First-principles data

crystal  space group  functional  remark  volume per atom [A^3/atom]  measured
RbAgGaF6  C2  SevenNet-0 (machine-learned potential)  doubtful  18.6  -
Nb2WVS8  Pmm2  r²SCAN+D3(BJ)  -  18.7  -
Mo4PtTa5  P4/mmm  PBEsol  -  16.4  -
Br4Cs2I2Tc  I4/mmm  PET-OMAD-S (machine-learned potential)  -  33.8  -
CoNi6Ti  P4/mmm  PBEsol  -  10.8  -
Ga2IrSr2  C2/m  r2SCAN  -  25.7  -
ordered Sc2Te2.25Se0.75  Pm  r2SCAN  -  25.6  -
Zr2TiPdNi3P4  Pm  r2SCAN  -  14.7  -
Ga2Al3N5  I4/mmm  PBEsol  -  8.7  -
Si2WZr2  P4/mbm  r²SCAN+SOC  -  17.0  -
FeGe2  I4/mcm  PBEsol  -  13.7  -
SrCuAs  P-6m2  r²SCAN+SOC  -  22.4  -
ZrTa3W8  P3m1  r2SCAN  -  17.6  -
BrH8ISb2  P4mm  rev-vdW-DF2  -  16.2  -
GaInPSb  Cm  r2SCAN  -  27.1  -
Pt2Ta  I4/mmm  PBEsol  -  15.9  Pt2Ta (Cmcm): volume = 15.90 Å³/atom (diffraction)
Nb3Ge  Cmcm  PBEsol  -  16.7  Nb3Ge (Pm-3n): volume = 17.25 Å³/atom (diffraction)
Mg3Pd4Sb  C2/m  PET-OMAD-S (machine-learned potential)  -  16.2  -
Al5Ni3Pt2  P4/mmm  r²SCAN+rVV10  -  12.7  -
InSe2Y  R-3m  r2SCAN  -  28.6  -
NbSn2Se6  C2/m  r²SCAN+D3(BJ)-ATM  -  25.7  -
CoLaSr  Cmcm  PBEsol  -  30.6  -
AgNiTi  I4mm  r2SCAN  -  14.5  -
Al4As2NP  Pmm2  r2SCAN  -  18.5  -
Cu5GeNiSc2  Cm  PBEsol  -  13.9  -
BaGeNi  P4/nmm  r2SCAN  -  28.1  BaGeNi (Pnma): volume = 25.03 Å³/atom (293 K, diffraction)
Br6CaHf  Pmma  SevenNet-0+D3(BJ) (machine-learned potential)  -  27.5  -
thortveitite (O7Sc2Si2)  C2/m  PBEsol  -  11.5  volume = 11.47 Å³/atom (diffraction)
Sc5Se4Si  I4/m  r2SCAN  -  20.6  -
demicheleite-(Cl) (BiClS)  Pnma  r²SCAN+D3(BJ)  -  25.7  volume = 25.33 Å³/atom (diffraction)
Fe4CoGa2  R-3m  PET-OMat-S (machine-learned potential)  -  11.9  -
AgAu3Bi4Sr4  P-43m  BLYP  -  33.4  -